Q: What does r2SCAN+rVV10 give for W2TiMoTe8 (P3m1)?
A: The lattice parameter a is 3.587 Å and the lattice constant c is 28.26 Å.

Task: estimate the HSE12s result for the (0001) face of Ti3W4 (R-3m, #166) (12.7-Å-thick slab) (remark: doubtful: it includes the strain energy of another functional's geometry).
Answer: surface energy per unit area 3.49 J/m2

Q: What does PBEsol give for the (100) face of BaPtZn3 (I4mm, #107) (8.8-Å-thick slab)?
A: The theoretical E_g is 0.00 eV.

Q: What does PBEsol give for TbSeO3Cl (Pnma)?
A: The theoretical E_g is 0.21 eV.

Q: What does PBEsol give for In6La5Sr (Immm, #71)?
A: The average volume per atom is 29.9 A^3/atom.

Q: What does MACE-MPA-0 (machine-learned potential) give for BrO2SrTl (P21/m, #11)?
A: The formation energy from the elements is -1.73 eV per atom.

Task: estimate the r2SCAN+D3(BJ) result for a neutral Te vacancy defect (Vac_{Te}) (site 1 of 4) in BiTe2 (C2/m, #12) (36 atoms per supercell).
Answer: avg. 1NN radial relaxation around the defect (+ outward, − inward) -0.196 Å and maximum atomic displacement in the host lattice 0.628 Å

Experiment gives undoped CaSnO3 (Pnma) a band gap of 4.4 eV (powder, diffuse reflectance).
Task: estimate the PBEsol result for a Na atom occupying a Ca lattice site (Na_{Ca}) in calcium tin oxide (Pnma, #62) (substituted fraction x = 1/8).
Answer: theoretical largest energy gap near the Fermi level 2.493 eV and theoretical energy gap between occupied and unoccupied states 0.000 eV

Q: What does HSE06 give for a (010)-cut slab of AlAu2Zn2 (slab thickness of about 14 Å, surface indexed in the ordered cell)?
A: The theoretical E_g is 0.00 eV.

Q: What does HISS give for Ge substituting for Ni in δ-Al3Ni2 (P-3m1) (1 in 12)?
A: The electronic DOS in a window of about ±0.4 eV centered on the Fermi energy is 0.157 states/eV per atom.

Q: What does HSEsol give for FeNi3Pt4 (I4/mmm, #139)?
A: The electronic DOS in a window of about ±0.2 eV centered on the Fermi energy is 0.249 states/eV per atom, the spin polarization near the Fermi level is -17.13 % and the maximum site-projected spin moment is 3.688 μ_B.

Q: What does PBEsol give for ordered Hf1.5Zr0.5CSn (P3m1, #156)?
A: The formation energy from the elements is -0.86 eV per atom.

Task: estimate the SOGGA11 result for FeMnNi3Pt3 (Pmmm, #47).
Answer: electronic DOS in a window of about ±0.4 eV centered on the Fermi energy 0.892 states/eV per atom, spin polarization near the Fermi level -12.16 % and maximum site-projected spin moment 3.437 μ_B

Task: estimate the r2SCAN result for the (110) surface of YAlC (Cmcm) (13.0 Å film).
Answer: electron work function 3.22 eV

Q: What does BEEF-vdW give for the (10-10) surface of layered LiMoO2 (R-3m) (6.4 Å film) (remark: doubtful: it includes the strain energy of another functional's geometry)?
A: The surface energy per unit area is 1.80 J/m2.

Task: estimate the OFR2 result for Ti3TaW4 (Cmm2) (remark: doubtful: it includes the strain energy of another functional's geometry).
Answer: formation energy from the elements 0.00 eV per atom